Computed values

Within r2SCAN, cubic Th$_{4}$CN$_{3}$ (Pm$\bar{3}$m, #221) is found to have a heat of formation of -1.4 eV atom⁻¹.
orthorhombic BiAuLi$_{2}$ (Cmcm, #63) was studied in r²SCAN+rVV10, where its bulk modulus equals 35 GPa.
Measurements on K2TeO3 (P-3) find a volume of 20.11 Å³/atom (diffraction). hexagonal potassium tellurate(IV) (P6$_{3}$, #173) was studied in PBE, where its volume equals 21 A^3/atom.
Measurements on NiTiSi (Pnma) find a volume of 13.19 Å³/atom (diffraction). Within PBE, orthorhombic NiTiSi (Pnma, #62) is found to have a volume of 13 A^3/atom.
monoclinic CuCrO$_{5}$P (C2/c, #15) was studied in r2SCAN, where its largest atom-resolved magnetic moment equals 2.40 Bohr magnetons, its magnetic polarization J equals 0.28 T and its energy by which FM order is favored over the best competing order equals -42 meV per magnetic atom.
tetragonal NiTl$_{4}$OF$_{4}$ (P4/nmm, #129) was studied in r²SCAN+U, where its ρ equals 8.08 g/cm^3 and its ΔE vs. competing phases equals 85 meV atom⁻¹.
In experiments on FeBaO3 (cubic perovskite, Pm-3m), the saturation moment per atom is 0.7 μB (powder, in a saturating field, magnetisation). tetragonal FeBaO$_{3}$ (I4/mcm, #140) was studied in r²SCAN+U, where its largest atom-resolved magnetic moment equals 3.52 Bohr magnetons, its magnetic polarization J equals 0.75 T and its abs((N_↑ − N_↓)/(N_↑ + N_↓)) at E$_{F}$ equals 66 %.
Within r2SCAN, orthorhombic MnZnKF$_{6}$ (Fddd, #70) is found to have a theoretical band gap of 0.0 eV.
tetragonal barium ditelluride (I4/mmm, #139) was studied in PBE, where its volume equals 43 A^3/atom.
orthorhombic Ni$_{5}$CeAs$_{3}$ (Cmcm, #63) was studied in r2SCAN, where its heat of formation equals -0.6 eV atom⁻¹.
NiBeSi (Pnma) (no spin) was studied in r2SCAN, where its shear elastic modulus equals 97 GPa and its Young modulus equals 246 GPa.
As measured, RhLuGe (Pnma) has a volume of 17.73 Å³/atom (diffraction). Within r2SCAN, hexagonal RhLuGe (P$\bar{6}$2m, #189) is found to have a volume of 18 A^3/atom.
Within AFQMC on cohesion (against r²SCAN), SrMg2(PO4)2 (P-3) is found to have an AFQMC correction to E$_{coh}$ of -0.04 eV atom⁻¹.
Measurements on HgIn2Te4 (I-42m) find a band gap of 0.9 eV (defect stannite, single crystal, 300 K, direct, E perpendicular to c, electroreflectance). Within PBE, HgIn2Te4 (I-42m) is found to have a theoretical band gap of 0.1 eV.
monoclinic MnTeO$_{4}$ (P2$_{1}$/c, #14) was studied in PBE+U, where its ρ equals 5.49 g/cm^3.
NaScPt2Cd4 (P4/mmm) was studied in r2SCAN, where its net magnetic moment μ equals 0.0 μB/atom.
Within r2SCAN, rhombohedral Ga$_{4}$HgP$_{4}$Se (R3m, #160) is found to have a ρ of 5.23 g/cm^3, a ΔE vs. competing phases of 29 meV atom⁻¹ and a cohesive energy E$_{c}$ of 3.23 eV atom⁻¹.
Within r²SCAN+U+rVV10, MnH2F4 (I4/mcm) is found to have a net magnetic moment μ of 0.0 μB/atom.
cubic Li$_{3}$Te (Fm$\bar{3}$m, #225) was studied in PBE, where its heat of formation equals -0.5 eV atom⁻¹.
tetragonal BiBa$_{4}$AsO (I4mm, #107) was studied in r2SCAN, where its heat of formation equals -1.7 eV atom⁻¹.
Within r²SCAN+rVV10, tetragonal WK$_{2}$Br$_{6}$ (I4/m, #87) is found to have a largest atom-resolved magnetic moment of 1.30 Bohr magnetons and a magnetic polarization J of 0.00 T.
Within r²SCAN+U, triclinic dilithium manganese silicate (P1, #1) is found to have a largest atom-resolved magnetic moment of 4.05 Bohr magnetons, a magnetic polarization J of 0.00 T and an energy by which FM order is favored over the best competing order of -34 meV per magnetic atom.
Within HSE06, Lu2HfN3Cl (P-6m2) is found to have a theoretical band gap of 2.3 eV.
tetragonal Bi$_{2}$Pb$_{2}$Mn$_{4}$Ba$_{3}$ (I4/mmm, #139) was studied in r2SCAN, where its largest atom-resolved magnetic moment equals 4.32 Bohr magnetons, its magnetic polarization J equals 0.00 T, its abs((N_↑ − N_↓)/(N_↑ + N_↓)) at E$_{F}$ equals 0.0 % and its energy by which FM order is favored over the best competing order equals -180 meV per magnetic atom.